| Crystal | Space group | Case | expt. | Theory | Remark | Result |
|---|---|---|---|---|---|---|
| RbCdInBr<sub>6</sub> | P312 | - | - | HSE | - | formation energy -1.26 eV per atom |
| SrCa<sub>2</sub>LaNi | P4/mmm | -2.25% biaxial strain in the (100) plane, other dimensions held | - | HSE | - | calculated band gap 0.00 eV |
| La<sub>2</sub>PtAl | Amm2 | - | - | rev-vdW-DF2 | doubtful: it relaxed to a cell whose proportions differ from the given one's by over 8% | density of states within about 0.2 eV of the Fermi level 1.017 states/eV per atom; mean Fermi velocity 2.800 10⁵ m/s |
| macedonite (lead(II) titanate) | - | -1% uniaxial strain along [100] | unstrained PbTiO3 (tetragonal perovskite, P4mm): highest zone-centre phonon = 626.8 cm⁻¹ (ceramic, 300 K, unpolarised Raman) | r²SCAN | without LO-TO splitting | highest zone-center phonon 748 cm⁻¹ |
| HfAlSe | P4/nmm | - | - | MACE-MPA-0 (machine-learned potential) | - | bulk modulus 91 GPa |
| LaOsH<sub>6</sub> | R-3m | on the lattice of ThOsH6 | - | r²SCAN | - | magnetic moment 0.12 μB per atom |
| Cd4STe3 | R3m | - | - | r²SCAN | without LO-TO splitting | highest zone-center phonon 265 cm⁻¹ |
| Pb<sub>2</sub>CdI<sub>6</sub> | P-31m | - | - | HSE06+D3 | - | lattice constant a 7.828 Å; lattice constant c 7.156 Å; density 5.633 g/cm³; mean distance to the nearest neighbour 3.072 Å; shortest distance from I to its first shell of neighbours 3.026 Å; longest distance from I to its first shell of neighbours 3.232 Å |
| CsGaS<sub>2</sub> | R-3m | - | - | r²SCAN | - | density 4.621 g/cm³; mean distance to the nearest neighbour 2.748 Å; lattice constant a 3.741 Å; lattice constant c 23.73 Å; mean distance from the Ga site to its 6 nearest neighbours 2.524 Å |
| BiSbSe<sub>3</sub> | P2<sub>1</sub>/m | - | - | DD-RSH-CAM | - | calculated band gap 0.95 eV |
| AgIn<sub>4</sub> | C2/m | - | - | HSE | - | lowest optical phonon at the zone centre (negative if imaginary) 33.92 cm⁻¹ |
| Sc3PdGa5 | P-62m | - | - | HISS+SOC | - | density of states within about 0.2 eV of the Fermi level 0.181 states/eV per atom |